{"formula": "O3RaTl", "sg": "Pm-3m, No. 221", "xc": "PBEsol, at 300 K with vibrations", "PBEsol volume at 300 K including vibrational effects [A^3/atom]": 16.47}
{"formula": "DyYbMg4Cd2", "sg": "P-4m2", "xc": "PBEsol, at 300 K with vibrations", "PBEsol volume at 300 K including vibrational effects [A^3/atom]": 23.26}
{"formula": "Na5Sr6Mg7", "sg": "P-3m1", "xc": "PBEsol, at 300 K with vibrations", "PBEsol volume at 300 K including vibrational effects [A^3/atom]": 35.23}
{"formula": "zircon-type YAsO4", "sg": "I41/amd", "xc": "PBEsol, at 300 K with vibrations", "PBEsol volume at 300 K including vibrational effects [A^3/atom]": 13.12, "measured": "volume 12.40 Å³/atom (diffraction)"}
{"formula": "CuLaO2", "sg": "P6_3/mmc, No. 194", "xc": "PBEsol, at 300 K with vibrations", "PBEsol volume at 300 K including vibrational effects [A^3/atom]": 17.78, "measured": "CuLaO2 (R-3m): volume 18.10 Å³/atom (diffraction)"}